Calculations on the (100) surface of HfNi2Si2 [I4/mmm] (7.4 Å film) with PET-OMat-S (machine-learned potential) yield a γ_surf of 2.10 J/m².
With MACE-MPA-0 (machine-learned potential), we obtain for AlIn2GaN4 [I-4] a Hill shear modulus of 67.54 GPa, an E_VRH of 174.0 GPa, a mixing energy relative to In3GaN4 and Al3GaN4 in the I-42m structure of 2.783 meV/atom, a polycrystalline Poisson's ratio ν (Hill average) of 0.288, an empirical-model Hv of 10.20 GPa and a vL (polycrystal) of 6.164 km s⁻¹.
Calculations on a (100)-oriented surface of tetragonal BaFeSi3 [#107] (10.6 Å film) with DFT-r2SCAN (remark: doubtful) yield a work function of 3.12 eV.
Calculations on a (110)-oriented surface of tetragonal TaPd [#129] (7.0 Å film) with EAM (force field) yield a γ_surf of 1.70 J/m².
Calculations on Ba2Ta5Nb3O12 [Fmmm] with DFT-PBEsol yield a volume per atom of 12.8 A^3/atom.
With DFT-r2SCAN, we obtain for the (10-10) surface of Ca3N2 [R-3c] (7.1 Å film) a valence band maximum below the vacuum level of 2.00 eV.
With vdW-DF2, we obtain for a Zr_Cu center (site 2 of 2) in enargite-type Cu3SbS4 (1 in 12) a DOS within ~0.4 eV of EF of 0.429 states/eV per atom.
With DFT-PBEsol, we obtain for the (100) surface of Au3InAl [P21/m] (10.8 Å film) (remark: doubtful: the cells may differ in a second way, such as a distortion that only some of them made, so their differences needn't come from the stated change) a γ_surf of 0.72 J/m².
With DFT-r2SCAN, we obtain for the (11-20) surface of In3GaAs4 [P3m1] (4.2 Å film) a calculated minimum direct band gap of 2.080 eV. In the lab, bulk In0.75Ga0.25As (alloy, F-43m) shows a band gap of 0.57 eV (12 K, band-to-band photoluminescence peak).
With rVV10, we obtain for a Ti_Bi center (next to 3 Bi) in sulphotsumoite (Bi3Te2S) (1 in 18) (remark: doubtful: the moment doesn't fit the electron count, so bands are partly filled on this k-mesh) a total magnetic moment per cell of 0.512 μ_B and a maximum local spin moment of 0.064 μ_B.
Calculations on the (010) surface of SrPtIn [Pnma] (4.5 Å film) with TM (remark: doubtful: it includes the strain energy of another functional's geometry) yield a γ_surf of 0.91 J/m².
Calculations on a Lu_Zr center (7-fold site) in tetragonal Zr5Te4 [#87] (1 in 15) with DFT-HSE06 yield a ΔE_sub of 0.01 eV.